First-principles data

| Formula | Symmetry | System | measured | Theory | Average volume per atom [Å3/atom] |
|---|---|---|---|---|---|
| CSi5 | P3m1 | - | - | PET-OMat-S (machine-learned potential) | 16.8 |
| O₈P₂Zn₃ | P1̄ | ε_[010] = -1.5%, uniaxial | unstrained O8P2Zn3 (C2/c): volume 12.80 Å³/atom (diffraction) | r²SCAN+D4 | 11.0 |
| Pb₄Se₃SnTe₂ | I4mm | (001) in-plane biaxial strain of -2% | - | HSE06 | 30.4 |
| AuGeLa | P6₃/mmc | - | AuGeLa (P63mc): volume 23.45 Å³/atom (diffraction) | PBEsol | 23.1 |